At the DFT (PBE) level, Pd [Fm-3m] shows a volume of 15 Å³/atom. As measured, it has a volume of 14.71 Å³/atom (diffraction).
At the DFT (PBE) level, cubic BAs [F-43m] (+2.25% biaxial strain in the (001) plane, other dimensions held) shows a theoretical smallest direct gap of 3.006 eV. When unstrained BAs (F-43m) is measured, the smallest direct gap is 4.12 eV (298 K, ellipsometry).
At the PET-OMAD-S (machine-learned potential) level, Ga<sub>2</sub>AlN<sub>3</sub> [P3m1, #156] (-1% biaxial strain in the (0001) plane) shows a volume of 11 Å³/atom.
At the DFT (PBEsol) level, GaBNP [P3m1] shows a volume of 12 Å³/atom.